First-principles data

Task: estimate the r²SCAN result for Ga1 La3 [Pm-3m, cubic].
Answer: V/N 30.0 Å³/atom

Q: What does r²SCAN give for Li6SeBr2Cl2 [C2/m]?
A: The V/N is 23.3 Å³/atom.

Task: estimate the r²SCAN result for CdCr2Se3S [Imm2].
Answer: V/N 21.7 Å³/atom

Task: estimate the r²SCAN result for CrN [Pmmn].
Answer: V/N 11.2 Å³/atom
In experiments on CrN (Fm-3m), the volume is 8.92 Å³/atom (diffraction).